PBEsol gives L12-ordered Fe₃Pt (uniaxial strain ε = -1% along [001]) a volume of 12 Å³/atom. Experiment gives unstrained Fe3Pt (Pm-3m) a volume of 12.97 Å³/atom (diffraction).